{"compound": "AuGa", "space_group": "Pnma", "system": "(110) surface, 6.2 Å film", "method": "r²SCAN", "surface energy σ [J m⁻²]": 0.81}
{"compound": "Ca4SrO5", "space_group": "C2/m, #12", "method": "HISS", "calculated largest energy gap near the Fermi level [eV]": 6.013, "calculated ε(lowest unoccupied) − ε(highest occupied) [eV]": 6.013}
{"compound": "Cd4S3Se", "space_group": "R3m, #160", "method": "HSE", "cell parameter a [Å]": 4.205, "c lattice constant [Å]": 82.51}
{"compound": "Ga2Ni5Fe", "space_group": "I4/mmm, #139", "method": "GGA-PBEsol", "second-order elastic constant C13 [GPa]": 177.9, "second-order elastic constant C33 [GPa]": 243.4, "second-order elastic constant C44 [GPa]": 123.5, "max. atomic spin moment ms [μB]": 2.920, "Poisson's ratio (Voigt–Reuss–Hill average)": 0.322, "aggregate compressional wave velocity VP [km s⁻¹]": 5.814}
{"compound": "TiPd4Al3", "space_group": "R-3m", "system": "Ge substituting for Al (site 1 of 2), 1 in 12", "method": "AM05", "density of electronic states g(E) within roughly 0.4 eV on either side of the Fermi level [states/eV per atom]": 0.557}
{"compound": "InK4Br5(0 0 1) surface", "space_group": "I4/m, #87", "system": "thickness t = 13.1 Å", "method": "HSE", "calculated direct gap Eg,dir [eV]": 4.343}
{"compound": "InNiRbCl6", "space_group": "P312, #149", "method": "LDA", "max. atomic spin moment ms [μB]": 1.412}
{"compound": "SnS (tin(II) sulfide)", "space_group": "P21/m, #11", "method": "r²SCAN+rVV10", "V/N [Å3/atom]": 23.9, "experiment": "SnS (Pnma): volume = 24.19 Å³/atom (diffraction)"}
{"compound": "CrCu2Cs2Te4", "space_group": "C2/m, #12", "method": "r²SCAN", "mean separation ⟨d⟩ between copper and its 6 closest neighbors [Å]": 2.638}
{"compound": "NaPrO2", "space_group": "I41/amd", "system": "(001) surface, 5.4 Å film", "method": "r²SCAN", "calculated Eg [eV]": 0.63}
{"compound": "CdK2SbH(1 0 0) surface", "space_group": "P21/m, #11", "system": "thickness t = 21.2 Å", "method": "vdW-DF2", "calculated direct gap Eg,dir [eV]": 0.637}
{"compound": "BaNbRhO6", "space_group": "P312", "system": "(11-20) surface, 7.9 Å film", "method": "LDA", "E_vac − E_VBM [eV]": 5.80}
{"compound": "In4Hf3O12", "space_group": "P1", "method": "MVS", "remark": "doubtful", "hole conductivity effective mass (directional harmonic mean) [m₀]": 2.378}
{"compound": "Rh3Nb13", "space_group": "Amm2, #38", "system": "Pd-on-Rh substitution (Pd_Rh) (next to 11 Nb and 3 Rh), substitution level 1/6", "method": "r²SCAN", "energy of substitution [eV]": 0.52}
{"compound": "NiIr9Ru2", "space_group": "P4/mmm, #123", "system": "neutral vacancy on the Ni sublattice (V_Ni), 48-atom simulation cell", "method": "MS-PBEl", "density of electronic states g(E) within roughly 0.4 eV on either side of the Fermi level [states/eV per atom]": 0.949}
{"compound": "Ga4Si2SeS", "space_group": "I-4", "method": "HSE", "calculated Eg [eV]": 1.92}